DFT results

crystal  space group  case  functional  remark  result  measured
MgZnSi2O6  Cm  +1% biaxial strain in the (100) plane  PBE0@PBE  -  calculated Eg 6.3 eV  -
cubic spinel trigermanium tetranitride  -  -  PW91  -  average volume per atom 10 Å3/atom  -
Al₄TeSe₂S  P3m1, No. 156  -  PBE+D3(BJ)  -  min. optical phonon freq. at Γ (imag. as negative) 22.46 cm⁻¹; one-third of the trace of the high-frequency dielectric tensor 7.091; isotropically averaged refractive index n(λ → ∞) 2.663  -
Pd₄Se  P4̄2₁c, No. 114  -  GGA-PBEsol  -  DOS near EF (about ±0.2 eV) 0.447 states/eV per atom  -
rocksalt titanium(III) nitride  -  uniaxial [001] strain of -3%  GGA-PBEsol  -  average volume per atom 9 Å3/atom  unstrained TiN (Fm-3m): volume = 9.51 Å³/atom (diffraction)
Ga₂AlB₂N₅  Imm2, No. 44  -  LDA  -  electron band mass 0.46 mₑ  -
CdSn₅O₆  Cm, No. 8  -  r2SCAN+rVV10  -  direction-averaged hole mass mh (harmonic mean) 0.967 mₑ  -
MgCd₂ZnS₄  P3m1, No. 156  under uniaxial strain of +2% in the [11̄00] direction, other dimensions fixed  HSE06@PBE  -  calculated minimum vertical band gap 2.397 eV  -
CaZrO3  P4mm  -  GW (G0W0 from LDA)  -  calculated minimum vertical band gap 5.666 eV  -
Co₃ZnF₈  P2/m, No. 10  -  GGA-PBE  -  minimum first-shell distance around F 2.024 angstrom; maximum first-shell bond length around fluorine 2.087 angstrom  -
ordered In₀.₇₅Ga₀.₂₅P  P4̄3m, No. 215  (111) biaxial strain, ε = +2.4%  PBE+D3(BJ)+SOC  -  electron band mass 0.04 mₑ  -
ordered Cd₀.₅Zn₀.₅Te  P4̄m2, No. 115  -  PBE0  -  calculated Eg 2.4 eV  -
Ce₂YO₃  P3̄m1, No. 164  -  MS2  doubtful  DOS near EF (about ±0.2 eV) 0.922 states/eV per atom  -
TiMoSi4  Amm2  +1% biaxial strain in the (001) plane  LDA  -  DOS near EF (about ±0.2 eV) 0.645 states/eV per atom  -
Ti₅Ge₃  P6₃/mcm, No. 193  uniaxial [11̄00] strain of -3%  LDA  -  calculated Eg 0.0 eV  unstrained Ti5Ge3 (P63/mcm): band gap = 0 eV (metallic, no gap)
indium(II) telluride (InTe)  R3m, No. 160  -  PBE+D3(BJ)  -  average volume per atom 35 Å3/atom  InTe (Fm-3m): volume = 29.22 Å³/atom (diffraction)